In experiments on AgGaO2 (β, Pna21), the band gap is 2.1 eV. According to HSE06, delafossite AgGaO2 (R-3m) has a calculated direct gap E_g^dir of 3.42 eV.
According to HSE06, Be6Si4CO12 (I-43m) has a calculated direct gap E_g^dir of 7.54 eV.
At the HSEsol level, KN3H (P1) shows a calculated direct gap E_g^dir of 4.13 eV, a ρ of 1.57 g/cm^3 and a signed distance to the hull of all other phases (positive above) of 27 meV atom⁻¹.
At the r²SCAN level, Be2Ge3O8 (Pmn21) shows a calculated direct gap E_g^dir of 2.77 eV.
At the HSE06 level, hexagonal YGaO3 (P63cm) shows a calculated direct gap E_g^dir of 4.76 eV and a calculated band gap with SOC of 4.74 eV.
According to B3LYP, Ti9Sn4O26 (C2/m) has a calculated direct gap E_g^dir of 4.06 eV, a calculated band gap with SOC of 4.07 eV, a ρ of 4.69 g/cm^3 and a signed distance to the hull of all other phases (positive above) of 79 meV atom⁻¹.
At the HSE06 level, DyTiNbO6 (P21/c) (remark: 4f levels left out) shows a calculated direct gap E_g^dir of 4.97 eV.
At the HSE06 level, CuAlGeSiAs4 (Pc) shows a calculated direct gap E_g^dir of 1.24 eV, a ρ of 4.70 g/cm^3 and a signed distance to the hull of all other phases (positive above) of 11 meV atom⁻¹.
At the HSE06 level, Li6C3Br2 (I4/mmm) shows a calculated direct gap E_g^dir of 2.66 eV, a ρ of 2.35 g/cm^3 and a signed distance to the hull of all other phases (positive above) of 73 meV atom⁻¹.
Experimentally, CaTe (Fm-3m) has an optical gap of 4.1 eV and a density of 4.33 g/cm³ (B1). According to HSE06, NaCl-type CaTe has a calculated direct gap E_g^dir of 3.53 eV, a calculated band gap with SOC of 2.03 eV, a ρ of 4.29 g/cm^3 and a signed distance to the hull of all other phases (positive above) of -953 meV atom⁻¹.
At the HSE06 level, Ca3Mg2O2N2 (R-3m) shows a calculated direct gap E_g^dir of 3.99 eV, a ρ of 3.15 g/cm^3 and a signed distance to the hull of all other phases (positive above) of 8 meV atom⁻¹.
According to HSE06, Zn2Sc2O5 (R3m) has a calculated direct gap E_g^dir of 4.26 eV.
At the HSE06 level, SiPO3N (P1) shows a calculated direct gap E_g^dir of 6.98 eV.
At the HSE06 level, Pb4Lu2O7 (Iba2) shows a calculated direct gap E_g^dir of 3.39 eV and a calculated band gap with SOC of 3.29 eV.
At the HSE06 level, AsP7 (P1) shows a calculated direct gap E_g^dir of 2.04 eV and a ρ of 3.08 g/cm^3.
At the HSE06 level, InSbSe (Pnma) shows a calculated direct gap E_g^dir of 1.49 eV.